compound, symmetry, case, experiment, functional, remark, result
tetragonal Sc2Mn2CSi2, I4/mmm, "Nb(Sc), 1 in 10", -, r²SCAN, -, unit cell dimension a 3.789 Å; c 13.53 Å; average distance from the impurity site to its closest neighbour 2.195 Å; relative variation of the volume per atom -0.203 %
rhombohedral Pb3CdTe4, R-3m, -, -, r²SCAN, -, unit cell dimension a 4.540 Å; c 44.45 Å
Mg2PdGa8, P4/mmm, -, -, r²SCAN, -, unit cell dimension a 4.185 Å; c 11.09 Å
trigonal HfZr3S7Se, P3m1, "Sc(Zr) (site 1 of 3), 1 in 9", -, r2SCAN+D3(BJ), -, "unit cell dimension a 3.672 Å; c 23.24 Å; ⟨d_NN⟩ (dopant site, 6-fold coordination) 2.569 Å; relative variation of the volume per atom -1.279 %"
tetragonal Ru2NiCu, P4/mmm, "Fe(Cu), 1 in 9", -, r²SCAN, -, "unit cell dimension a 2.580 Å; c 7.445 Å; ⟨d_NN⟩ (dopant site, 12-fold coordination) 2.623 Å; relative variation of the volume per atom 0.114 %"
monoclinic ZnWO4 (zinc tungsten oxide), P2/c, "Ge(W), 1 in 4", -, r²SCAN, -, "unit cell dimension a 4.629 Å; lattice parameter b 5.705 Å; c 4.935 Å; ⟨d_NN⟩ (dopant site, 6-fold coordination) 1.896 Å; relative variation of the volume per atom -0.880 %"
orthorhombic Cd3Hg2SeTe4, Imm2, -, -, HSE, -, unit cell dimension a 4.593 Å; lattice parameter b 4.595 Å; c 32.28 Å; theoretical density 6.473 g/cm³; nearest-neighbor distance averaged over all atoms 2.794 Å; shortest nearest-neighbor distance 2.700 Å
triclinic ZnAs2F12, P-1, -, -, rVV10, -, unit cell dimension a 4.901 Å; lattice parameter b 5.278 Å; c 8.522 Å
orthorhombic BaCd2, Imma, "Sr(Ba), 1 in 8", -, r²SCAN, -, "unit cell dimension a 5.255 Å; lattice parameter b 8.439 Å; c 8.523 Å; ⟨d_NN⟩ (dopant site, 16-fold coordination) 3.808 Å; relative variation of the volume per atom -1.063 %"
tetragonal Ta2W2VC5, I4/mmm, -, -, r²SCAN, -, unit cell dimension a 3.097 Å; c 21.79 Å
monoclinic Cu2HgSiSSe3, Cm, -, -, r²SCAN, -, unit cell dimension a 8.024 Å; lattice parameter b 8.052 Å; c 6.668 Å; lattice parameter β (conventional cell) 126.5 °
tetragonal Zr6AuAg, I4/mmm, -, -, r²SCAN, -, unit cell dimension a 4.543 Å; c 16.72 Å
monoclinic Sb2Se2Te, C2/m, -, -, r2SCAN+D3(BJ), -, unit cell dimension a 7.123 Å; lattice parameter b 4.109 Å; c 10.12 Å; theoretical density 6.105 g/cm³; nearest-neighbor distance averaged over all atoms 2.872 Å; average distance between Te and its 6 nearest neighbours 3.139 Å
trigonal AgAl, P-3, -, -, r²SCAN, -, unit cell dimension a 7.248 Å; c 4.719 Å
NiAs-type scandium monotelluride, -, "Ti(Sc), 1 in 18", -, r²SCAN, -, "unit cell dimension a 4.156 Å; c 6.872 Å; ⟨d_NN⟩ (dopant site, 6-fold coordination) 2.923 Å; relative variation of the volume per atom -0.356 %"
rhombohedral TlSnBr3, R3c, "Cs(Tl), 1 in 6", -, GGA-PBEsol, -, "unit cell dimension a 7.973 Å; c 19.85 Å; ⟨d_NN⟩ (dopant site, 6-fold coordination) 3.690 Å; relative variation of the volume per atom 0.733 %"
V9Mo2, C2/m, "Zr substituting for V (site 3 of 5), 3.7% Zr", -, r²SCAN, -, "unit cell dimension a 12.49 Å; lattice parameter b 4.333 Å; c 6.519 Å; ⟨d_NN⟩ (dopant site, 14-fold coordination) 2.874 Å; relative variation of the volume per atom 1.972 %"
orthorhombic BeHg3Te4, Amm2, "Ag(Hg) (site 2 of 2), 1 in 12", -, r²SCAN, -, "unit cell dimension a 4.434 Å; lattice parameter b 8.961 Å; c 12.75 Å; ⟨d_NN⟩ (dopant site, 4-fold coordination) 2.718 Å; relative variation of the volume per atom -0.959 %"
2H-ScCuO2, -, "vanadium on the Sc site, 1 in 8", -, r²SCAN, -, "unit cell dimension a 3.191 Å; c 11.36 Å; ⟨d_NN⟩ (dopant site, 6-fold coordination) 2.051 Å; relative variation of the volume per atom -1.498 %"
monoclinic InGa7P5As3, Cm, "Ge(Ga) (site 6 of 7), 14.3% Ge", -, r²SCAN, doubtful, unit cell dimension a 25.70 Å; lattice parameter b 4.027 Å; c 6.868 Å
tetragonal PtPdSi, P4/nmm, -, -, r²SCAN, -, unit cell dimension a 3.817 Å; c 6.198 Å
tetragonal Ag4Al3, I4mm, "Sn(Al) (site 3 of 3), 1 in 15", -, r²SCAN, -, "unit cell dimension a 2.872 Å; c 28.69 Å; ⟨d_NN⟩ (dopant site, 12-fold coordination) 2.957 Å; relative variation of the volume per atom 1.673 %"
L12 FePd3, -, "Mn(Fe), 1 in 8", -, GGA-PBEsol, -, "unit cell dimension a 3.829 Å; ⟨d_NN⟩ (dopant site, 12-fold coordination) 2.723 Å; relative variation of the volume per atom 0.267 %"
hexagonal tungsten silicide, -, "Ce(W), 1 in 9", -, GGA-PBEsol, -, "unit cell dimension a 4.693 Å; c 6.594 Å; ⟨d_NN⟩ (dopant site, 10-fold coordination) 2.736 Å; relative variation of the volume per atom 4.697 %"
rhombohedral Pb4SnSSe4, R3m, -, -, r²SCAN, -, unit cell dimension a 4.316 Å; c 52.90 Å
molybdite (molybdic oxide), -, "Pd(Mo), 12.5% Pd", -, r2SCAN+rVV10, -, "unit cell dimension a 13.75 Å; lattice parameter b 3.692 Å; c 3.886 Å; ⟨d_NN⟩ (dopant site, 4-fold coordination) 1.935 Å; relative variation of the volume per atom -0.229 %"
trigonal HgZn2S2Te, P3m1, -, -, r²SCAN, -, unit cell dimension a 4.077 Å; c 20.39 Å
Ge3Si, R-3, -, -, r²SCAN, -, unit cell dimension a 9.711 Å; c 5.980 Å
orthorhombic CsPbSb, Cmc21, -, -, HSE, -, unit cell dimension a 4.654 Å; lattice parameter b 8.032 Å; c 14.03 Å; theoretical density 5.848 g/cm³; nearest-neighbor distance averaged over all atoms 3.262 Å; average distance between Pb and its 3 nearest neighbours 3.022 Å
orthorhombic Ba2Sc2O5, Pbam, -, -, HSE, -, unit cell dimension a 5.966 Å; lattice parameter b 11.81 Å; c 3.978 Å
cubic Sc6Si2C, Fm-3m, -, -, r²SCAN, -, unit cell dimension a 8.760 Å; theoretical density 3.339 g/cm³; nearest-neighbor distance averaged over all atoms 2.379 Å; shortest nearest-neighbor distance 2.173 Å
trigonal CaZn2P2, P-3m1, -, "a = 4.038, c = 6.836 Å (diffraction)", r²SCAN, -, unit cell dimension a 4.014 Å; c 6.822 Å